- Mo2C (Pnnm): DFT-r2SCAN bulk modulus 307 GPa; vs observed: Mo2C (Pbcn): bulk modulus = 307 GPa (by high-pressure x-ray diffraction)
- Nb2YO6 (Pnma): DFT-r2SCAN bulk modulus 183 GPa